NaNbS$_2$ [P6$_3$/mmc, #194] by r2SCAN+rVV10 => mean atomic volume 17.7 Å3/atom [measured: volume 17.81 Å³/atom (diffraction)]